compound & symmetry & system & method & remark & result & experimental value \\
\hline
N & Immm, orthorhombic & - & rev-vdW-DF2 & doubtful: two programs disagree under rev-vdW-DF2 & volume per atom 21.8 Å3/atom & - \\
CuRuI6 & C2/m & - & rev-vdW-DF2 & - & volume per atom 31.4 Å3/atom & - \\
LiGaSnSe$_{4}$ & Ama2, orthorhombic & - & HSE06 hybrid DFT & - & volume per atom 26.6 Å3/atom & - \\
Nb$_{2}$WReS$_{8}$ & Pmm2, orthorhombic & - & r²SCAN+rVV10 & - & formation energy per atom -1.01 eV per atom & - \\
NbVSi3C5 & P3m1 & - & SevenNet-l3i5 (machine-learned potential) & - & volume per atom 11.4 Å3/atom & - \\
VAu$_{3}$ & Pm$\bar{3}$m, cubic & on the lattice of VPt3 & r2SCAN meta-GGA & doubtful & longitudinal wave speed c$_{L}$ in a polycrystal 4.490 km s⁻¹; transverse sound velocity v$_{t}$ of the polycrystalline aggregate 1.611 km s⁻¹; θ$_{D}$ from elastic constants 221.9 K & - \\
Sc$_{4}$ZrFe$_{5}$ & P4/mmm, tetragonal & at 2 GPa & HSE06 hybrid DFT & - & calculated band gap E$_{g}$ 0.00 eV & - \\
Nb$_{2}$Sn$_{3}$Te$_{10}$ & C2/m, monoclinic & - & r2SCAN meta-GGA & - & electronic density of states near the Fermi level (within about 0.4 eV) 0.466 states/eV per atom & - \\
Sr$_{2}$ZrSnO$_{6}$ & C2/m, monoclinic & - & SevenNet-0 (machine-learned potential) & - & volume per atom 14.1 Å3/atom & - \\
Zr$_{2}$VNiGe$_{2}$ & P$\bar{4}$m2, tetragonal & - & MACE-MPA-0 (machine-learned potential) & without LO-TO splitting & top zone-centre optical mode 285 cm-1 & - \\
CaAlCl$_{5}$ & C2/c, monoclinic & on the lattice of CaTiCl5 & HISS & - & calculated band gap E$_{g}$ 5.72 eV & - \\
MgTaRuCu & F$\bar{4}$3m, cubic & - & DFT-LDA & - & formation energy per atom -0.04 eV per atom & - \\
Ag$_{3}$GeF$_{7}$ & R3m, rhombohedral & -3% uniaxial strain along [11-20] & evGW@r²SCAN & - & calculated band gap E$_{g}$ 4.23 eV & - \\
TaV2MoO6 & R3 & - & DFT-LDA & doubtful: it includes the strain energy of another functional's geometry & formation energy per atom -2.55 eV per atom & - \\
stannite-type Cu$_{2}$ZnSiS$_{4}$ & - & - & r2SCAN meta-GGA & - & volume per atom 17.9 Å3/atom & Cu2ZnSiS4 (Pmn21): volume 18.26 Å³/atom (296 K, diffraction) \\
HfW2S8 & P-3m1 & - & r²SCAN+D3(BJ) & - & formation energy per atom -0.67 eV per atom & - \\
SrTlO$_{6}$I & P312, trigonal & - & optB88-vdW & - & bulk modulus B 77 GPa & - \\
Nb$_{2}$WSi$_{3}$C$_{6}$ & P3m1, trigonal & +6.75% shear strain between [11-20] and [0001] & HSE06 hybrid DFT & - & calculated band gap E$_{g}$ 0.00 eV & - \\
BiO$_{2}$ & C2/c, monoclinic & - & r2SCAN meta-GGA & - & shear modulus (VRH average) 46.31 GPa; Young's modulus E in the Hill approximation 116.8 GPa; Poisson's ratio from the Hill-averaged bulk and shear moduli 0.262; longitudinal wave speed c$_{L}$ in a polycrystal 3.921 km s⁻¹; transverse sound velocity v$_{t}$ of the polycrystalline aggregate 2.228 km s⁻¹ & - \\
ordered Hf$_{1.5}$Ti$_{0.5}$Fe & Amm2, orthorhombic & - & r2SCAN meta-GGA & - & net magnetic moment μ 0.39 Bohr magnetons per atom & - \\
TiGa3 & Pm-3m & - & DFT (PBEsol) & - & electronic density of states near the Fermi level (within about 0.2 eV) 0.567 states/eV per atom; mean magnitude of the group velocity on the Fermi surface 5.432 10⁵ m/s & - \\
MgAl$_{2}$Se$_{4}$ & Ima2, orthorhombic & Ima2 order & BEEF-vdW & - & E − E(P$\bar{4}$2m ordering) 28.61 meV/atom & - \\
Ga4PAs3 & Amm2 & - & rev-vdW-DF2 & - & calculated band gap E$_{g}$ 0.55 eV & Ga4PAs3 (alloy, F-43m): band gap 1.72 eV (film, photoluminescence) \\
Cu$_{2}$C$_{2}$N$_{2}$SeO & P3m1, trigonal & - & HSE06 hybrid DFT & - & calculated band gap E$_{g}$ 0.81 eV & - \\
WMo$_{2}$TiSe$_{8}$ & P3m1, trigonal & - & DFT-LDA & doubtful: it includes the strain energy of another functional's geometry & formation energy per atom -0.71 eV per atom & - \\
EuGaPb & P6$_{3}$/mmc, hexagonal & - & SevenNet-0 (machine-learned potential) & - & volume per atom 29.0 Å3/atom & - \\
Ca$_{2}$CrO$_{4}$ & I4/mmm, tetragonal & +4.5% shear strain between [110] and [001] & r2SCAN meta-GGA & - & net magnetic moment μ 0.29 Bohr magnetons per atom & - \\
TaTiPtAl$_{3}$ & P$\bar{3}$m1, trigonal & P-3m1 order with 62% unlike pairs & r2SCAN meta-GGA & - & formation energy per atom -0.72 eV per atom & - \\
MgScTi$_{4}$Co$_{6}$ & I4/mmm, tetragonal & at 5 GPa & DFT (PBEsol) & - & change in cell volume -3.152 % & - \\
LaPtAlGe & Cmcm, orthorhombic & +2% uniaxial strain along [010] & AM05 & - & electronic density of states near the Fermi level (within about 0.2 eV) 0.607 states/eV per atom & - \\
Cs$_{2}$CuAuCl$_{6}$ & I4/mmm, tetragonal & - & r2SCAN meta-GGA & - & calculated band gap E$_{g}$ 0.49 eV & - \\
AgCu3In & P-1 & - & PET-OMat-S (machine-learned potential) & - & lowest zone-center optical phonon frequency (negative if imaginary) 55.99 cm-1 & - \\